non-SCC DFTB (tight binding) predicts that SiC in P3m1, #156 (+3% [11-20] uniaxial strain, lateral dimensions fixed) has an energy relative to the unstrained structure of 11.99 meV/atom and a uniaxial normal stress (compression negative) of 11.18 GPa. HISS gives GaZn2Ti3 in P4/mmm, #123 (biaxially strained by +0.75% in the (001) plane) (remark: without LO-TO splitting) a highest Γ-point phonon frequency of 255 cm⁻¹. PBEsol+SOC predicts that Pd5ScSi in P4/mmm, #123 has a calculated band gap of 0.00 eV. DFT-r2SCAN gives B-V2O5 in C2/c, #15 (biaxially strained by +1.5% in the (010) plane) a static dielectric constant ε_0 of 109.0. In experiments on unstrained V2O5 (Pmmn), the static permittivity is 13.8. DFT-PBEsol predicts that In4P2AsSb in P-42m has a formation energy of -0.13 eV/atom. DFT-PBEsol gives Sn2K2PSb in P3m1, #156 a G_Hill of 15.96 GPa, a modulus of elasticity (Hill average) of 39.87 GPa, an elastic stiffness coefficient c11 of 53.04 GPa, an elastic stiffness coefficient c12 of 17.01 GPa and an elastic stiffness coefficient c13 of 15.91 GPa. RPA@r2SCAN gives WAlN3 in P2_1/m, #11 (remark: doubtful: it includes the strain energy of another functional's geometry) a formation energy of -0.51 eV/atom. rVV10 predicts that TiSe3 in P2_1/m, #11 has an electronic density of states near the Fermi level (within about 0.4 eV) of 0.233 states/eV per atom, a G_Hill of 16.94 GPa, a modulus of elasticity (Hill average) of 43.62 GPa, a highest zone-center phonon frequency of the computed cell of 308.0 cm⁻¹ and a Poisson's ratio ν_H in the Hill approximation of 0.287. DFT-PBEsol gives Al6PtGe2 in P-62m, #189 a calculated band gap of 0.00 eV. DFT-r2SCAN gives Al2SiSe in I-42d a volumetric mass density of 2.861 g/cm^3, a mean nearest-neighbour distance of 2.445 Å, an a-axis lattice constant of 5.697 Å, a lattice parameter c of 11.52 Å and a mean distance between the selenium site and the 4 closest atoms of 2.544 Å. PET-OMAD-S (machine-learned potential) predicts that PdCuZn2 in P4/mmm (remark: doubtful: it relaxed to a cell whose proportions differ from the given one's by over 8%; without LO-TO splitting) has a highest Γ-point phonon frequency of 207 cm⁻¹. PET-MAD-S 1.6+D3(BJ) (machine-learned potential) predicts that ScNaCs2H6 in Fm-3m, #225 has a formation energy of -0.40 eV/atom. DFT-HSE06 gives Mn3Nb2Sc in P4/mmm, #123 (under an applied pressure of 4 GPa) (remark: doubtful: the cells may be in different spin or electronic states, so their differences needn't come from the stated change) a total magnetic moment per atom of 1.12 Bohr magnetons per atom. DFT-r2SCAN gives Al3In3Sb2As4 in P3m1, #156 ((11-20) biaxial strain, ε_∥ = -3%, ε_⊥ = 0) a calculated band gap of 0.77 eV. SCAN+rVV10 gives calcite-type SrCO3 a formation energy of -2.50 eV/atom. As measured, SrCO3 (strontianite, Pnma) has a formation enthalpy of -1218 kJ/mol (298 K). LAK predicts that Pb2Rh in Fm-3m, #225 has an average volume per atom of 26.2 Å^3/atom. When Pb2Rh (I4/mcm) is measured, the volume is 21.64 Å³/atom (diffraction).